First-principles data

When fcc Au is calculated with revPBE, the bulk elastic modulus is 128 GPa. In the lab, it shows a bulk modulus of 167 GPa (fcc, ultrasonic).

We ran PBE on SnSrTi2O6 (P4/mmm, tetragonal) (remark: doubtful) and found that its CBM effective mass is 0.64 m_0.